Simulation summary

r2SCAN predicts that AlRhO3 [R3m] (temperature: 300) has a lattice thermal conductivity along the c axis at 300 K (BTE, r2SCAN) of 47.54 W/m·K.
r2SCAN predicts that AlRb<sub>5</sub>O<sub>4</sub> [Pnma] (temperature: 300) has a lattice thermal conductivity along the c axis at 300 K (BTE, r2SCAN) of 0.65 W/m·K.
r2SCAN predicts that anatase-type tin(IV) oxide (temperature: 300) has a lattice thermal conductivity along the c axis at 300 K (BTE, r2SCAN) of 17.97 W/m·K. As measured, SnO2 (tetragonal, P42/mnm) has a thermal conductivity of 51.4 W/(m K) (single crystal, along c, 298 K, laser flash).
r2SCAN gives ZrTiO<sub>4</sub> (zirconium titanate) [P2/c] (temperature: 300) a lattice thermal conductivity along the c axis at 300 K (BTE, r2SCAN) of 7.67 W/m·K.
r2SCAN predicts that RbK3Hg4Sb4Te10Se2 [Pm] (temperature: 300) has a lattice thermal conductivity along the c axis at 300 K (BTE, r2SCAN) of 0.24 W/m·K.
r2SCAN predicts that AlBeF<sub>5</sub> [C2/c] (temperature: 300, grain: 20) has a lattice thermal conductivity along the c axis at 300 K (BTE, r2SCAN) of 10.82 W/m·K.
r²SCAN+rVV10 predicts that GaNaSb<sub>4</sub> [Pnma] (temperature: 300) has a lattice thermal conductivity along the c axis at 300 K (BTE, r2SCAN) of 0.48 W/m·K.
r²SCAN+rVV10 predicts that Al<sub>4</sub>GaAs<sub>5</sub> [Cmc2<sub>1</sub>] (temperature: 300) has a lattice thermal conductivity along the c axis at 300 K (BTE, r2SCAN) of 42.67 W/m·K.
r2SCAN predicts that La3Au3Bi4 [I-43d] (temperature: 300) has a lattice thermal conductivity along the c axis at 300 K (BTE, r2SCAN) of 1.32 W/m·K.
r2SCAN gives Ti<sub>2</sub>K<sub>2</sub>Cs<sub>4</sub>O<sub>7</sub> [P2<sub>1</sub>/c] (temperature: 300) a lattice thermal conductivity along the c axis at 300 K (BTE, r2SCAN) of 0.54 W/m·K.
r²SCAN+rVV10 predicts that ScBr<sub>2</sub>Cl [C2/m] (temperature: 300) has a lattice thermal conductivity along the c axis at 300 K (BTE, r2SCAN) of 3.13 W/m·K.
r2SCAN gives rutile germanium(IV) oxide (temperature: 300, grain: 20) a lattice thermal conductivity along the c axis at 300 K (BTE, r2SCAN) of 62.22 W/m·K. Experiment gives GeO2 (P42/mnm) a thermal conductivity of 52.9 W/(m K) (film, 1100 nm, along c, 300 K, time-domain thermoreflectance).
r2SCAN gives CaSiTeO<sub>6</sub> [P312] (temperature: 300) a lattice thermal conductivity along the c axis at 300 K (BTE, r2SCAN) of 6.01 W/m·K.
r2SCAN gives RaNd2BeO5 [I4/mcm] (temperature: 300) a lattice thermal conductivity along the c axis at 300 K (BTE, r2SCAN) of 5.51 W/m·K.
r2SCAN predicts that YScO2(O2) [Cm] (temperature: 300) has a lattice thermal conductivity along the c axis at 300 K (BTE, r2SCAN) of 11.30 W/m·K.
r2SCAN predicts that Mg<sub>4</sub>AgLuS<sub>6</sub> [Fddd] (temperature: 300) has a lattice thermal conductivity along the c axis at 300 K (BTE, r2SCAN) of 1.67 W/m·K.